Formula & Symmetry & System & Theory & Remark & Result & experiment \\
\hline
NiSbTe$_4$ & No. 10 & +1.6% strain applied along the [100] axis & DFT (LDA) & - & atomic volume 26 Å³ per atom & - \\
AlBN$_2$ & - & two-dimensional structure & DFT-PBE & - & conduction band minimum below the vacuum level 1.8 eV & - \\
SnSSe & Cm & -2.4% biaxial strain in the (100) plane & vdW-DF-C09 & - & calculated bandgap energy 0.6 eV & SnSSe (alloy, P-3m1): band gap = 1.59 eV (nanostructure, diffuse reflectance) \\
InBP$_2$ & No. 156 & - & DFT (r2SCAN) & - & formation energy from the elements 0.1 eV per atom & - \\
B3 aluminum phosphide & - & (110) plane strained biaxially by -2% & DFT-PBEsol & - & lowest optical phonon frequency at Γ (imaginary shown as negative) 445.7 cm-1 & - \\
Ge$_6$SiC$_5$ & No. 8 & - & LAK & doubtful: it includes the strain energy of another functional's geometry & formation energy from the elements 0.8 eV per atom & - \\
In$_3$Ga$_2$P$_3$As$_2$ & No. 44 & (001) plane strained biaxially by -0.5% & DFT-PBEsol & - & longest In–X distance (X = first-shell neighbor) 2.599 angstrom; strain perpendicular to the (001) plane 0.511 % & - \\
HfVMn & No. 74 & -1% strain applied along the [001] axis & DFT-PBE & - & atomic volume 15 Å³ per atom & - \\
Ga3PSb2 & Imm2 & -3.6% biaxial strain in the (010) plane, other dimensions held & DFT-PBEsol & - & calculated bandgap energy 0.2 eV & - \\
KLaTe$_2$ & No. 166 & -1% strain applied along the [1$\bar{1}$00] axis & DFT-PBEsol & - & c lattice constant 24.26 angstrom; mass per unit volume 4.810 g/cm^3; mean nearest-neighbour (NN) spacing 3.273 angstrom; smallest first-neighbour distance of potassium 3.501 angstrom; longest K–X distance (X = first-shell neighbor) 3.507 angstrom; average transverse strain 0.305 % & unstrained KLaTe2 (R-3m): a = 4.666, c = 24.411 Å (diffraction) \\
ScAl3O6 & R3 & +3.6% uniaxial strain along [0001] & rigid-ion Morse (force field) & - & atomic volume 9 Å³ per atom & - \\
Ba$_2$PtAuAs$_2$ & No. 187 & (11$\bar{2}$0) plane strained biaxially by -1.5% & DFT-PBE & - & strain perpendicular to the (11$\bar{2}$0) plane 1.116 % & - \\
NbW$_2$ & No. 69 & - & CHGNet 0.3.0 (machine-learned potential) & - & polycrystalline shear modulus in the Voigt-Reuss-Hill approximation 47.38 GPa; VRH Young's modulus 134.7 GPa; Poisson's ratio from the Hill-averaged bulk and shear moduli 0.421; polycrystalline longitudinal sound velocity 4.792 km/s; aggregate shear-wave velocity V$_S$ 1.766 km/s; Debye temperature derived from elastic moduli 233.2 K & - \\
RbAgCuBr$_4$ & No. 131 & (100) plane strained biaxially by +1% & PET-OMat-S (machine-learned potential) & - & energy relative to the unstrained structure 0.533 meV per atom; mean in-plane stress (negative in compression) 0.229 GPa & - \\
KBiZr$_2$O$_6$ & No. 12 & - & MACE-MPA-0 (machine-learned potential) & - & lowest optical phonon frequency at Γ (imaginary shown as negative) -58.03 cm-1 & - \\
Ni$_3$Cu$_3$Sn$_2$ & No. 6 & - & PET-OMat-S (machine-learned potential) & - & bulk modulus K 139 GPa & - \\
ScAl2Sb3 & P-6m2 & - & MACE-MPA-0 (machine-learned potential) & - & atomic volume 24 Å³ per atom & - \\
GeSb2Se4 & I-4m2 & at 6 GPa & PET-OMAD-S (machine-learned potential) & - & atomic volume 23 Å³ per atom & - \\
cubic perovskite CsCdF3 & Pm-3m & +2.4% uniaxial strain along [001] & GLLB-SC & - & electron effective mass 0.48 mₑ & - \\
LuAgS2 & I41/amd & -0.8% biaxial strain in the (100) plane & DFT-PBEsol & - & directionally averaged hole effective mass (harmonic mean) 0.435 mₑ; energy relative to the unstrained structure 1.068 meV per atom; mean in-plane stress (negative in compression) -1.085 GPa & - \\
TaNbS$_4$ & No. 187 & (0001) plane strained biaxially by +2.4% & TPSS & - & calculated bandgap energy 0.0 eV & - \\
AlN & Fm-3m & at 6 GPa & MEAM (force field) & - & atomic volume 8 Å³ per atom & AlN (P63mc) at ambient pressure: volume = 10.43 Å³/atom (diffraction) \\
zincblende zinc selenide & No. 216 & (001) plane strained biaxially by +1% & HSE06@PBE & - & calculated bandgap energy 2.3 eV & unstrained ZnSe (cubic, F-43m): band gap = 2.67 eV (300 K) \\
ScVCl$_8$ & No. 3 & lattice fixed to that of ScNbCl$_8$ & PBE+D3(BJ) & - & electron effective mass 3.02 mₑ & - \\